Computed values

vdW-DF-cx gives spinel LiO₄Ti₂ (Fd3̄m, #227) a longitudinal speed of sound of 7.81 km/s, a transverse speed of sound of 4.26 km/s and a Debye temperature of 642 K. In experiments on it, the Debye temperature is 700 K (normal spinel, ceramic, 0 K, calorimetric, heat-pulse calorimetry). AM05 predicts that rock-salt RbI (Fm-3m) has a longitudinal speed of sound of 2.11 km/s, a transverse speed of sound of 1.18 km/s and a Debye temperature of 102 K. When it is measured, the longitudinal speed of sound is 2.245 km/s (298 K), the transverse speed of sound is 1.198 km/s (298 K) and the Debye temperature is 103 K. BLYP gives CaF2 (Fm-3m) a longitudinal speed of sound of 6.42 km/s, a transverse speed of sound of 3.50 km/s and a Debye temperature of 474 K. When it is measured, the longitudinal speed of sound is 6.655 km/s (fluorite, 298 K, Hill average of single-crystal constants, pulse ultrasonic), the transverse speed of sound is 3.62 km/s (fluorite, isotropic polycrystal average) and the Debye temperature is 475 K (calorimetric, Debye fit to heat capacity data, heat capacity fit). SCAN gives Mg2Pb (Fm-3m) a longitudinal speed of sound of 3.89 km/s, a transverse speed of sound of 2.35 km/s and a Debye temperature of 260 K. In experiments on it, the Debye temperature is 274 K. RPBE predicts that hexagonal AuEuSb (P6₃/mmc, #194) has a longitudinal speed of sound of 2.85 km/s, a transverse speed of sound of 1.58 km/s and a Debye temperature of 169 K. BEEF-vdW gives rhombohedral PtTe (R3̄m, #166) a longitudinal speed of sound of 2.67 km/s, a transverse speed of sound of 1.38 km/s and a Debye temperature of 153 K. r²SCAN gives Y2Fe14B (P42/mnm) a longitudinal speed of sound of 6.02 km/s, a transverse speed of sound of 3.36 km/s and a Debye temperature of 468 K. Experimentally, Y2Fe14B (P42/mnm) has a Debye temperature of 429 K (298 K). vdW-DF-cx gives marcasite-type RuSb2 (Pnnm) a longitudinal speed of sound of 5.15 km/s, a transverse speed of sound of 3.04 km/s and a Debye temperature of 358 K. In experiments on it, the Debye temperature is 359 K (single crystal, calorimetric, specific heat). revPBE+D3 gives type-II clathrate Na₃Si₁₇ a longitudinal speed of sound of 7.88 km/s, a transverse speed of sound of 4.43 km/s and a Debye temperature of 547 K. Measurements on Na3Si17 (Fd-3m) find a Debye temperature of 575 K (type-II clathrate, calorimetric, heat capacity). optB86b-vdW predicts that hafnium indium carbide MAX phase (P6₃/mmc, #194) has a longitudinal speed of sound of 4.82 km/s, a transverse speed of sound of 2.90 km/s and a Debye temperature of 367 K. Experimentally, it has a Debye temperature of 330 K (211 MAX phase, calorimetric). rVV10 gives β-brass (CuZn) a longitudinal speed of sound of 4.38 km/s, a transverse speed of sound of 1.97 km/s and a Debye temperature of 247 K. As measured, CuZn (Pm-3m) has a Debye temperature of 299 K. vdW-DF3-opt2 gives layered perovskite Sr2RuO4 (I4/mmm) a longitudinal speed of sound of 6.31 km/s, a transverse speed of sound of 3.42 km/s and a Debye temperature of 476 K. Experiment gives Sr2RuO4 (I4/mmm) a Debye temperature of 410 K (calorimetric, T^3 term of the specific heat). r²SCAN+D3 predicts that orthorhombic Cs₂CuCl₄ (caesium tetrachlorocuprate) (Pnma, #62) has a longitudinal speed of sound of 2.58 km/s, a transverse speed of sound of 1.28 km/s and a Debye temperature of 132 K. vdW-DF-cx gives Ce3Pd3Bi4 (I-43d) a longitudinal speed of sound of 3.61 km/s, a transverse speed of sound of 1.91 km/s and a Debye temperature of 219 K. r²SCAN+D4 gives orthorhombic Ba₂BiFeS₅ (Pnma, #62) a longitudinal speed of sound of 3.57 km/s, a transverse speed of sound of 2.05 km/s and a Debye temperature of 224 K. rVV10 predicts that spinel FeCr2S4 (Fd-3m) has a longitudinal speed of sound of 5.97 km/s, a transverse speed of sound of 3.23 km/s and a Debye temperature of 413 K. Measurements on it find a Debye temperature of 250 K (cubic spinel, Moessbauer Debye temperature, Moessbauer spectroscopy).